ZrCr2MoN4 (space group P3m1) (P3m1 order with 6% unlike pairs) was studied in MACE-MPA-0 (machine-learned potential), where its energy difference ΔE with respect to the P3m1 arrangement having 12% dissimilar-atom pairs equals 7.491 meV per atom.
Within PBEsol, ZnGeTe₂ (space group No. 123) (on the lattice of ZnCdTe2) is found to have a density of states within about 0.2 eV of the Fermi energy of 0.259 states/eV per atom and a ⟨v_F⟩ of 5.915 10⁵ m/s.
Within PBEsol, MnPtCo₂Ni₄ (space group No. 25) (on the lattice of MnFeCo2Ni4) is found to have a mean nearest-neighbour (NN) spacing of 2.421 angstrom and an average distance from the Pt site to its 12 nearest neighbors of 2.503 angstrom.
TaRuCN (space group No. 123) was studied in PBE, where its enthalpy of formation equals -0.02 eV per atom.
Within r²SCAN+D3(BJ), YBa₂Cu₃O₇ (space group No. 47) (+1% biaxial strain in the (001) plane, other dimensions held) is found to have a density of states within about 0.4 eV of the Fermi energy of 0.265 states/eV per atom.
Ga₄PAs₃ (space group No. 38) was studied in PBEsol, where its ΔE relative to the Pmm2 configuration equals 2.401 meV per atom.
Within PBEsol, AlSb (+3% biaxial strain in the (111) plane) (remark: without LO-TO splitting) is found to have a highest phonon wavenumber at q = 0 (without LO–TO splitting) of 304 cm⁻¹. In experiments on unstrained AlSb (F-43m), the highest zone-centre phonon is 319 cm⁻¹ (infrared reststrahlen reflectivity).
Within LDA, Nb₃Mo₅ (space group No. 12) is found to have a density of states within about 0.2 eV of the Fermi energy of 0.533 states/eV per atom.
Within LDA, NaAgNb₂O₆ (space group No. 146) is found to have an enthalpy of formation of -2.63 eV per atom.
CsCu3S2 (space group P-3m1) (-4.5% uniaxial strain along [1-100]) was studied in PBE+D3+SOC, where its hole effective mass (harmonic mean over directions) equals 0.705 m0.
Within PBE, Ir₂NiAg₂Cu₇ (space group No. 25) is found to have a density of states within about 0.4 eV of the Fermi energy of 0.656 states/eV per atom.
HfNbSi₂O₈ (space group No. 115) was studied in MACE-MPA-0 (machine-learned potential) (remark: without LO-TO splitting), where its highest phonon wavenumber at q = 0 (without LO–TO splitting) equals 785 cm⁻¹.
PbZnSSe (space group No. 156) (on the lattice of PbCdSSe) was studied in HSE06@PBE (remark: doubtful: the gap is so narrow that the bands may be crossed or inverted), where its computed E_g^dir equals 0.188 eV.
GaAl₆As₆P (space group No. 160) was studied in GFN1-xTB (tight binding), where its mean atomic volume equals 21.9 A^3/atom.
Hf₃ZrO₈ (space group No. 121) was studied in r2SCAN (remark: doubtful: it includes the strain energy of another functional's geometry), where its enthalpy of formation equals -3.85 eV per atom.
Within revPBE+D3, Zn₂SSe (space group No. 115) (+2.4% biaxial strain in the (110) plane, other dimensions held) (remark: without LO-TO splitting) is found to have a highest phonon wavenumber at q = 0 (without LO–TO splitting) of 296 cm⁻¹.